HSE06 hybrid DFT gives Zr2BC (Amm2) an E_f of -0.6 eV atom⁻¹. r2SCAN+D4 gives ordered K0.5Rb0.5AgO2 (Amm2) an E_f of -0.8 eV atom⁻¹. HSE06 hybrid DFT predicts that Zr2TiNi (P4/mmm) has an E_f of -0.1 eV atom⁻¹. HSE06 hybrid DFT predicts that CdSnSTe (Cm) has an E_f of -0.4 eV atom⁻¹. optB88-vdW gives Zr3RhIn3Ge2 (P-62m) (remark: doubtful: it includes the strain energy of another functional's geometry) an E_f of -0.4 eV atom⁻¹. DFT (PBEsol) predicts that Sc3Mn2Zn (P4/mmm) has an E_f of 0.0 eV atom⁻¹. r2SCAN+D4 gives ordered Cs0.5Na0.5I (P4/nmm) an E_f of -1.8 eV atom⁻¹. rev-vdW-DF2 predicts that TiTaGaC (P-3m1) (remark: doubtful: it includes the strain energy of another functional's geometry) has an E_f of -0.7 eV atom⁻¹. DFT (PBEsol) predicts that CaCuCN (P4/nmm) has an E_f of -0.3 eV atom⁻¹. DFT (PBEsol) gives ordered ZnSe0.5Te0.5 (Pmc21) an E_f of -0.5 eV atom⁻¹. r2SCAN meta-GGA gives SrAuZn (Imma) an E_f of -0.5 eV atom⁻¹. PBEsol+SOC predicts that MgAl2Se4 (I-4) (remark: doubtful: it includes the strain energy of another functional's geometry) has an E_f of -0.9 eV atom⁻¹. RPA@r2SCAN gives famatinite Cu3SbS4 (I-42m) an E_f of -0.4 eV atom⁻¹. Measurements on it find a formation enthalpy of -248 kJ/mol (powder, 298 K, EMF). vdW-DF-cx predicts that Ba2PdPtH8 (C2/m) has an E_f of -0.6 eV atom⁻¹. AM05+SOC predicts that Li3Hf2ZrSe6 (P-31m) (remark: doubtful: it includes the strain energy of another functional's geometry) has an E_f of -1.3 eV atom⁻¹. SCAN predicts that cubic TiS2 (remark: doubtful: it includes the strain energy of another functional's geometry) has an E_f of -1.5 eV atom⁻¹. Experiment gives TiS2 (P-3m1) a formation enthalpy of -407 kJ/mol (powder, thermochemical tables of Kubaschewski et al.). DFT-LDA predicts that In6AlP5As2 (R3m) (remark: doubtful: it includes the strain energy of another functional's geometry) has an E_f of -0.3 eV atom⁻¹. r2SCAN meta-GGA gives Ta6VCr2Co3 (Immm) (remark: doubtful) an E_f of -0.1 eV atom⁻¹. WC gives MgZnGeSe4 (I-4) an E_f of -0.6 eV atom⁻¹. HSE06 hybrid DFT predicts that HfAuAgZn (F-43m) has an E_f of -0.3 eV atom⁻¹. r2SCAN meta-GGA gives Cd5ZnS5Se (P3m1) an E_f of -0.8 eV atom⁻¹. MS-PBEl predicts that Sc2Pd2Zn (Immm) (remark: doubtful: it includes the strain energy of another functional's geometry) has an E_f of -0.8 eV atom⁻¹. DFT (PBEsol) predicts that In2AlGaO4 (C2) has an E_f of -1.6 eV atom⁻¹. DFT (PBEsol) predicts that Al2GaSb3 (R3) has an E_f of -0.1 eV atom⁻¹. OFR2 gives CdMn2SnO6 (R3) (remark: doubtful: it includes the strain energy of another functional's geometry) an E_f of -1.6 eV atom⁻¹. DFT (PBEsol) gives Mo2IrSi3 (P4/mmm) an E_f of -0.3 eV atom⁻¹. DFT-LDA predicts that Pb2GaNbO6 (I4/m) has an E_f of -2.2 eV atom⁻¹. rVV10 predicts that Bi2N (R-3m) has an E_f of 0.6 eV atom⁻¹. r2SCAN meta-GGA gives Ba4AuGa (P4/mmm) an E_f of -0.4 eV atom⁻¹. r2SCAN meta-GGA gives Ti3Ir2AgGaAl2 (Amm2) an E_f of -0.7 eV atom⁻¹. DFT (PBEsol) predicts that CaSc2AlO (P4/mmm) has an E_f of -1.4 eV atom⁻¹. HSE06 hybrid DFT predicts that Co4Ga3Ge (P4/mmm) (remark: doubtful) has an E_f of -0.1 eV atom⁻¹.